yttrium tantalum fluoride (YTaF8) in #14
functional: r2SCAN+rVV10
computed minimum vertical gap between the valence and conduction bands: 5.89 eV

sodium copper oxide (Na3Cu4O8) in #12
functional: DFT (r2SCAN)
E_f: -0.96 eV/atom

tricobalt tetrasulfide in #227
functional: DFT (r2SCAN)
V/N: 15.1 Å3/atom
measured: volume 14.84 Å³/atom (diffraction)

Cs2BaFeI5F in Cm
functional: r2SCAN+U
largest local moment: 3.30 μ_B
net magnetization: 0.00 T
energy advantage of parallel spin alignment over the best alternative arrangement: -1 meV per magnetic atom

ZrPS4Cl in #2
functional: the RPA on formation and cohesion (on r2SCAN's orbitals)
atomisation energy per atom within the random phase approximation (RPA): 4.07 eV/atom

thorium ditelluride in #189
functional: HSE06 with spin-orbit coupling
computed band gap E_g: 0.00 eV

scandium molybdenum nitride (ScMoN2) in #2
functional: DFT (r2SCAN)
E_f: -1.38 eV/atom

Ba2GeS4 in Pnma
functional: hybrid DFT (HSE06)
computed band gap E_g: 3.38 eV

cesium manganese hydride (Cs2MnH9) in #194
functional: hybrid DFT (HSE06)
computed band gap E_g: 4.75 eV

tungsten sulfide (W2S5) in #160
functional: r2SCAN+rVV10
V/N: 20.3 Å3/atom

Ta2Fe4AlSi in P4/mmm
functional: DFT (r2SCAN)
compression modulus: 177 GPa

Cr2AlC MAX phase in P63/mmc
functional: isotropic Eliashberg theory in PBEsol
T_c (isotropic Migdal–Eliashberg): 0.0 K